First-principles data

When BeMgCaP₂ (P3m1) is calculated with r²SCAN, the V/N is 19 A^3/atom. When GdRbF₄ (P4/mmm) is calculated with r²SCAN, the V/N is 17 A^3/atom. We ran r²SCAN+rVV10 on V₂Tl₅Cl₉ (F222) and found that its V/N is 27 A^3/atom. When Ag₂HfB₂O₆ (C2/m) is calculated with r²SCAN+rVV10, the V/N is 12 A^3/atom. When Cr₂KF₆ (P1̄) is calculated with r²SCAN+U, the V/N is 15 A^3/atom. We ran r²SCAN on Zn₄Hf₃Ge₂ (P6̄2m) and found that its V/N is 17 A^3/atom. When Cu₂B₂S₃ (P31m) is calculated with PBE, the V/N is 15 A^3/atom. When Rh₆Y₂B (Fm3̄m) is calculated with PBE, the V/N is 15 A^3/atom. We ran r²SCAN on EuGaBS4 (I222) and found that its V/N is 21 A^3/atom. When Hg₂Y (P6/mmm) is calculated with PBE, the V/N is 24 A^3/atom. As measured, it has a volume of 23.23 Å³/atom (diffraction). We ran r²SCAN+U on VSc₂F₉ (Cmmm) and found that its V/N is 17 A^3/atom. We ran r²SCAN+U+rVV10 on spinel Rh₂MgO₄ and found that its V/N is 11 A^3/atom. Experimentally, it has a volume of 11.08 Å³/atom (diffraction).